{"compound": "cubic ZrSi", "space_group": "No. 225", "method": "DFT-PBE", "average volume per atom [Å³/atom]": 19.6, "experiment": "ZrSi (Cmcm): volume = 17.49 Å³/atom (diffraction)"}
{"compound": "rhombohedral LiPbF3", "space_group": "No. 167", "method": "r²SCAN+rVV10", "average volume per atom [Å³/atom]": 11.6}